How well do first-principles methods describe K3SmGa3B12S12I (P6322)?

### Band gap
| source | value | notes |
|---|---|---|
| PBEsol with Hubbard-I f levels, on the r2SCAN structure | 1.70 eV | calculated |
| measured | 2.35 eV | optical gap, diffuse reflectance |

### Volume
| source | value | notes |
|---|---|---|
| HSE06 | 21.21 Å³/atom | calculated |
| vdW-DF3-opt2 | 20.68 Å³/atom | calculated |
| SCAN | 20.94 Å³/atom | calculated |
| r2SCAN+rVV10 | 20.65 Å³/atom | calculated |
| PBEsol | 20.73 Å³/atom | calculated |
| AM05 | 21.13 Å³/atom | calculated |
| revTPSS | 21.22 Å³/atom | calculated |
| vdW-DF2 | 22.11 Å³/atom | calculated |
| PBE | 21.58 Å³/atom | calculated |
| HSEsol | 20.64 Å³/atom | calculated |
| HSE06+D3 | 20.03 Å³/atom | calculated |
| PBE0 | 21.17 Å³/atom | calculated |
| r2SCAN | 21.1 Å³/atom | calculated |
| LDA | 19.89 Å³/atom | calculated |
| measured | 21.05 Å³/atom | 293 K, diffraction |

### Lattice constant a
| source | value | notes |
|---|---|---|
| PBEsol | 12.94 Å | calculated |
| LDA | 12.76 Å | calculated |
| PBE | 13.05 Å | calculated |
| vdW-DF3-opt2 | 12.85 Å | calculated |
| revPBE+D3 | 12.71 Å | calculated |
| r2SCAN0 | 12.88 Å | calculated |
| HSE06 | 12.96 Å | calculated |
| BLYP | 13.23 Å | calculated |
| BEEF-vdW | 13.01 Å | calculated |
| r2SCAN | 12.94 Å | calculated |
| LAK | 12.94 Å | calculated |
| optB86b-vdW | 12.85 Å | calculated |
| MS2 | 12.93 Å | calculated |
| PBE0 | 12.95 Å | calculated |
| measured | 12.921 Å | 293 K, diffraction |

### Lattice constant c
| source | value | notes |
|---|---|---|
| HSE06 | 9.337 Å | calculated |
| SCAN | 9.285 Å | calculated |
| MS2 | 9.306 Å | calculated |
| LDA | 9.037 Å | calculated |
| B3LYP | 9.49 Å | calculated |
| revPBE+D3 | 9.262 Å | calculated |
| r2SCAN | 9.311 Å | calculated |
| r2SCAN+D4 | 9.278 Å | calculated |
| PBE | 9.358 Å | calculated |
| r2SCAN-L | 9.314 Å | calculated |
| BLYP | 9.544 Å | calculated |
| PBE0 | 9.333 Å | calculated |
| revTPSS | 9.247 Å | calculated |
| PBEsol | 9.156 Å | calculated |
| measured | 9.318 Å | 293 K, diffraction |